DFT results

Task: estimate the B3LYP result for Ga2PAs (P3m1).
Answer: calculated band gap 1.72 eV
In experiments on Ga2PAs (alloy, F-43m), the band gap is 2.0 eV (300 K).

Task: estimate the HSE06 result for Pt1 Si1 Ti1 (F-43m) (cell parameters taken from HfPtSi).
Answer: calculated band gap 1.60 eV

Q: What does r2SCAN give for scheelite strontium tungsten oxide (I41/a)?
A: The calculated band gap is 4.87 eV.

Q: What does WC give for Al1 Ga2 N3 (P3m1) (P3m1 ordering, 17% unlike pairs)?
A: The calculated band gap is 2.33 eV.
Measurements on Al1 Ga2 N3 (alloy, P63mc) find a band gap of 4.09 eV (film, photoluminescence peak).